Simulation summary

Formula	Space group	System	Theory	Remark	Result	experimental value
HfZr$_{2}$TiO$_{8}$	Pm	V$_\text{Zr}^{×}$ center (site 2 of 2), supercell of 24 atoms	PBEsol	doubtful: the moment doesn't fit the electron count, so bands are partly filled on this k-mesh	net magnetic moment of the simulation cell (spin only) 1.349 μB; maximum local spin moment 0.314 μB	-
C11b NbSi2	I4/mmm	(100) surface, 4.9 Å film	r2SCAN	-	surface formation energy 2.33 J/m^2	-
hcp nickel	P6$_{3}$/mmc	-	WC	-	density of electronic states g(E) within roughly 0.2 eV on either side of the Fermi level 1.979 states/eV per atom; near-E$_{F}$ spin polarization -82.76 %; maximum local spin moment 0.643 μB	Ni (Fm-3m): ordered moment = 0.6 μB (for Ni, reduced to saturation at 0 K)
manganese aluminum	P4/mmm	-	PBEsol	-	net magnetic moment μ 1.14 μ_B/atom	-